We ran r2SCAN on tetragonal ZnPt2Co (I4/mmm) and found that its bulk modulus is 200 GPa.

When antifluorite Li2O is calculated with HSEsol, the net moment is 0.0 μB per atom.

When monoclinic IrCaSr2O6 (P21/c) is calculated with r2SCAN, the largest atomic moment is 1.17 μB, the magnetisation is 0.00 T and the lead of parallel spins over the best other order is -42 meV per magnetic atom. Measurements on it find an ordered moment of 1.33 μB (powder, for Ir, neutron diffraction).

We ran r2SCAN on orthorhombic Th2GaSiSe2 (Immm) and found that its density is 8.27 g/cm³, its cohesive energy is 5.39 eV/atom and its states at Fermi level is 0.368 per eV per atom.

We ran r²SCAN+rVV10 on monoclinic AsTe2 (C2/m) and found that its bulk modulus is 26 GPa.

We ran r2SCAN on rhombohedral Ta2NaKO6 (R3) and found that its energy of formation is -2.9 eV per atom.

When MgNiO2 (I41/amd) is calculated with HSE06, the largest atomic moment is 1.68 μB, the magnetisation is 0.00 T and the lead of parallel spins over the best other order is -84 meV per magnetic atom.

We ran r2SCAN on Sc2CBr (P63/mmc) and found that its density is 4.44 g/cm³, its energy above competing phases is -17 meV/atom, its cohesive energy is 5.44 eV/atom and its states at Fermi level is 0.57 per eV per atom.

We ran r2SCAN on tetragonal Hf4KCsSb4ON (P4/mmm) and found that its energy of formation is -1.2 eV per atom.

We ran r2SCAN on a (211) slab of cubic Ir3Y4 (I-43d) and found that its surface energy is 1.3 J/m².

When monoclinic CsC8Te (C2/m) is calculated with r²SCAN+rVV10, the volume is 19 Å³ per atom.

We ran band alignment in G0W0 (on r²SCAN's bands) on the (121) surface of orthorhombic LaGaO3 (Pnma) (remark: about 0.5 eV less on a face of like energy) and found that its ionisation energy by G0W0 at the most stable face is 7.94 eV and its electron affinity by G0W0 at the most stable face is 2.03 eV.

When tetragonal SnMgNaKSe4 (P-42c) is calculated with r²SCAN+rVV10, the net moment is 0.0 μB per atom.

When monoclinic OsTh3Y4Ge2Si10 (Pm) is calculated with r2SCAN, the density is 6.76 g/cm³, the energy above competing phases is 49 meV/atom, the cohesive energy is 5.54 eV/atom and the states at Fermi level is 0.34 per eV per atom.

When Cs2LiGaAs2 (Ibam) is calculated with optB86b-vdW, the volume is 29 Å³ per atom.

When CaGeN2 (R-3m) is calculated with HSE06, the energy of formation is -0.3 eV per atom.

We ran r2SCAN on orthorhombic BeCoP (Pnma) and found that its volume is 11 Å³ per atom.

We ran PBEsol on tetragonal MoNb2O3 (P4/mmm) and found that its volume is 12 Å³ per atom.

We ran HSE06 on cubic Ti2Er2O7 (Fd-3m) and found that its energy of formation is -3.5 eV per atom.

When Fe5O6 (P1) is calculated with r²SCAN+U+rVV10, the density is 5.38 g/cm³ and the energy above competing phases is 84 meV/atom.

When trigonal Sn2IrNi (P-3m1) is calculated with r2SCAN, the bulk modulus is 140 GPa.

We ran r²SCAN+D4 on monoclinic CdBiO2Cl (P21/m) and found that its density is 6.91 g/cm³ and its energy above competing phases is -17 meV/atom.

When rhombohedral TiMgN2 (R-3m) is calculated with PBEsol, the net moment is 0.0 μB per atom.

When PbCdTeO6 (P312) is calculated with r2SCAN, the energy of formation is -1.1 eV per atom.